According to r2SCAN, Mg2HfO4 [P4122] has a net moment of 0.00 μB/atom.

According to PBEsol, Ti₂TaC₂ [C2/c] has a bulk modulus of 205 GPa.

At the B3LYP level, Cd₁₁V(CN₂)₁₂ [C2/m] shows a theoretical band gap of 2.51 eV.

At the r2SCAN level, HfNiGe [Pnma] shows a volume of 15.1 Å³/atom.

According to r2SCAN, AgSbTeO₂F₆ [P2₁/c] has a density of 4.92 g/cm³, an energy above competing phases of 30 meV/atom and a cohesive energy of 3.58 eV/atom.

According to r2SCAN+rVV10, V₃MoO₄(PO₄)₄ [P2] has a volume of 11.1 Å³/atom.

According to r2SCAN, CuAl2-type Ta₂Ni (110) (no spin) has a surface energy of 2.96 J/m2.

At the G0W0 from r2SCAN level, Ba₂ZnTeO₆ [Fm3̄m] shows an electrons' onset of fast impact ionisation by G0W0 of 12.4 eV, a lifetime of electrons 15 eV above the conduction bottom by G0W0 of 4.12 fs and a theoretical band gap by G0W0, as the ionisation rates use it of 3.17 eV. Measurements on Ba2ZnTeO6 (12-layer polytype, R-3m) find a band gap of 3.52 eV (powder, UV-visible absorption).

At the r2SCAN level, the (001) surface of Ca2Rh3As3 [Immm] shows a surface energy of 0.73 J/m2.

According to r2SCAN+U, Na₂BaMnV₂O₈ (101̄0) [P3̄] has a surface energy of 0.78 J/m2.

At the r2SCAN level, zinc selenide (ZnSe) shows a bulk modulus of 66 GPa. Measurements on ZnSe (F-43m) find a bulk modulus of 60 GPa (zincblende).

At the HSE06 level, zinc silicate phase IV shows a volume of 11.7 Å³/atom. Measurements on Zn2SiO4 (R-3) find a volume of 12.46 Å³/atom (diffraction).